Calculated properties

[LDA] rock-salt holmium nitride: ⟨v_F⟩ = 0.261 10⁵ m/s, largest single-site spin moment (m_max) = 3.862 μ_B; vs observed: ordered moment = 8.9 μB (rock salt, for Ho)
[r²SCAN] orthorhombic Nb2VSnO8 (Imm2): E_f = -2.59 eV per atom
[MACE-MPA-0 (machine-learned potential)] orthorhombic barium titanate (BaTiO3) (Amm2), neutral Ba vacancy (V_Ba), +2.4% biaxial (001) strain, 30-atom supercell, elemental reference states: ΔE_f = 8.33 eV
[PBEsol] gallium phosphide (GaP), slab cut parallel to the (110) plane, ~10 Å thick, outermost P replaced by N: ⟨d_NN⟩ = 2.129 Å, vertical distance between the top and bottom atoms = 6.748 Å, distance from a substituted site to the nearest host atom in the film = 1.923 Å
[PBE+D4] monoclinic LiAuI4 (P2_1/c): calculated largest eigenvalue gap in the neighborhood of the Fermi level = 1.784 eV, calculated occupied-unoccupied gap = 0.500 eV
[r²SCAN+rVV10] hexagonal tungsten disulfide (WS2) (P6_3/mmc), isolated sheet, 4L: calculated band-gap energy = 1.30 eV; vs observed: WS2 (P63/mmc): optical gap = 2.01 eV (nanostructure, 1 layer, photoluminescence)
[PBE+D3(BJ)] monoclinic ZrSnSe4 (P2/m), isolated sheet, 2L: cleaving energy = 0.42 J/m2
[PBE] orthorhombic PdNiSi2 (Pmn2_1), (010) face, 10.9 Å thick film: average DOS within approximately ±0.2 eV of the Fermi level = 0.348 states/eV per atom
[PBEsol] monoclinic BaSnO2 (P2_1/c): a-axis length = 5.216 Å, lattice constant b = 10.93 Å, unit-cell edge length c = 5.457 Å, mass per unit volume = 6.157 g/cm3, ⟨d_NN⟩ = 2.234 Å, cell angle beta (conventional cell) = 92.64 °
[PBE] Mo2Se3Te (Pmc21), sheet, 2 layers (remark: doubtful: it includes the strain energy of another functional's geometry): cleaving energy = -0.10 J/m2
[WC] Ba4CdSnAs4 (Cm) (remark: doubtful: it includes the strain energy of another functional's geometry): enthalpy of mixing ΔH_mix from the Cmc21 end members Ba2CdAs2 and Ba2SnAs2 = 40.87 meV/atom
[LDA] trigonal SnSi2CGe2 (P3m1): E_f = 0.27 eV per atom
[PBE] CdZn2O3 (Cm): mean interatomic distance between zinc and its 4 nearest neighbouring atoms = 2.021 Å
[PBEsol] rhombohedral TiNiSi4 (R-3m), (11-20) face, 3.6 Å thick film: calculated band-gap energy = 0.00 eV
[PBE] Ge3Si2C (Cm): average DOS within approximately ±0.2 eV of the Fermi level = 0.087 states/eV per atom
[r²SCAN] fcc lanthanum (Fm-3m), (001) face, 10.3 Å thick film: E_surf = 0.76 J/m2